DFT results

When intermetallic ScTaCo2Bi2 [No. 31] is calculated with PBEsol, the calculated direct band gap is 0.790 eV.
We ran HSE06 on the (100) surface of Ag2GeSSe2 [No. 36] (t_film = 12.1 Å) and found that its calculated direct band gap is 1.708 eV.
When the (100) surface of lithium zirconium oxide (Li2ZrO3) [No. 65] (t_film = 6.3 Å) is calculated with HSE06, the calculated direct band gap is 3.361 eV. Measurements on bulk Li2ZrO3 (C2/c) find a smallest direct gap of 5.5 eV (powder, UV-vis diffuse reflectance).
We ran HSE03+SOC on CsLiPbSe2 [C2/m] and found that its calculated direct band gap is 1.910 eV and its direction-averaged hole mass m_h (harmonic mean) is 1.495 m_0.
We ran HSE12 on the (11-20) surface of Mg2SeTe [No. 160] (t_film = 15.3 Å) and found that its calculated direct band gap is 3.273 eV.
When an ultrathin sheet of Mg2BrI3 [No. 6] (1 layer thick) is calculated with HSEsol, the calculated direct band gap is 4.608 eV and the direction-averaged hole mass m_h (harmonic mean) is 0.473 m_0.
When Mg2Al2Se5 (magnesium aluminum selenide) [No. 164] is calculated with evGW0@PBEsol, the calculated direct band gap is 2.745 eV.
We ran HSE06+D3 on a sheet of CdI2-type CaI2 [P-3m1] (1 layer) and found that its calculated direct band gap is 5.618 eV and its direction-averaged hole mass m_h (harmonic mean) is 0.582 m_0.
We ran HSE06 on the (11-20) surface of Cd3ZnS2Te2 [No. 156] (t_film = 4.3 Å) and found that its calculated direct band gap is 3.272 eV.
When LaSO [No. 64] is calculated with r2SCAN+D4, the calculated direct band gap is 2.397 eV.
We ran HSE06 on the (10-10) surface of RbBS2 [R-3c] (7.6 Å film) and found that its calculated direct band gap is 3.800 eV.
We ran HSE06 on the (010) surface of CdZnO2 (cadmium zinc oxide) [No. 36] (t_film = 6.3 Å) and found that its calculated direct band gap is 1.639 eV.
When the (110) surface of ThCl4 [I41/a] (9.1 Å film) is calculated with HSE06, the calculated direct band gap is 5.679 eV.
We ran WC on the (100) surface of BeCdSe2 (beryllium cadmium selenide) [No. 31] (t_film = 9.7 Å) and found that its calculated direct band gap is 2.062 eV.
We ran HSE06 on CaAuBiSe3 [P21/m] and found that its calculated direct band gap is 0.665 eV.
We ran HSE03 on a sheet of HfZrS2Se2 [C2/m] (1 layer) and found that its calculated direct band gap is 1.413 eV and its direction-averaged hole mass m_h (harmonic mean) is 0.228 m_0.
When the (11-20) surface of InAl4N2P3 [R3m] (3.6 Å film) is calculated with HSE06, the calculated direct band gap is 2.837 eV.
When a film with its surfaces parallel to the (001) planes of RhNbO4 (rhodium niobium oxide) (~13 Å thick, indexed on the ordered crystal's axes) is calculated with HSE06, the calculated direct band gap is 2.174 eV.
When the (100) surface of Fr5HF4 [I4/m] (9.7 Å film) is calculated with HSE12+SOC, the calculated direct band gap is 3.723 eV.
We ran HISS on the (11-20) surface of MgTiN2 (magnesium titanium nitride) [No. 166] (t_film = 4.5 Å) and found that its calculated direct band gap is 1.629 eV.
We ran HSEsol on the (010) surface of BeCd2SeTe2 [No. 44] (t_film = 4.3 Å) and found that its calculated direct band gap is 2.415 eV.
When CdHgZn3Te5 (cadmium mercury zinc telluride) [No. 160] is calculated with r2SCAN, the calculated direct band gap is 0.769 eV.
When a film with its surfaces parallel to the (001) planes of AgBS2 (~9 Å thick, indexed on the ordered crystal's axes, outermost S replaced by Se) is calculated with TASK, the calculated direct band gap is 2.660 eV.
When LaAuO (lanthanum gold oxide) [No. 129] is calculated with HSE06, the calculated direct band gap is 0.775 eV.
When the (100) surface of AgIn2AsSe2 [No. 119] (t_film = 8.5 Å) is calculated with HISS+SOC, the calculated direct band gap is 0.754 eV.
We ran MS-PBEl on the (10-10) surface of NaGeSb [No. 186] (t_film = 3.5 Å) and found that its calculated direct band gap is 0.674 eV.
When the (010) surface of MgZn3O4 (magnesium zinc oxide) [No. 63] (t_film = 7.8 Å) is calculated with PBEsol, the calculated direct band gap is 0.512 eV. Experiment gives Mg0.25Zn0.75O (alloy, wurtzite, P63mc) a band gap of 3.8 eV (film, 300 K, optical absorption).
We ran r2SCAN on RbKNaSb (rubidium potassium sodium antimonide) [No. 216] and found that its calculated direct band gap is 1.323 eV.
When the (110) surface of PbClBr [No. 62] (t_film = 3.9 Å) is calculated with HSEsol, the calculated direct band gap is 4.179 eV.
We ran HSE06 on the (100) surface of Cu2AlBS4 [No. 82] (t_film = 10.1 Å) and found that its calculated direct band gap is 1.936 eV.
When an ultrathin sheet of MoSeTe [No. 186] (2 layers thick) is calculated with sX-LDA, the calculated direct band gap is 0.821 eV.
We ran r2SCAN on the (101) surface of BaPbCl4 [P4/mmm] (8.2 Å film) and found that its calculated direct band gap is 4.165 eV.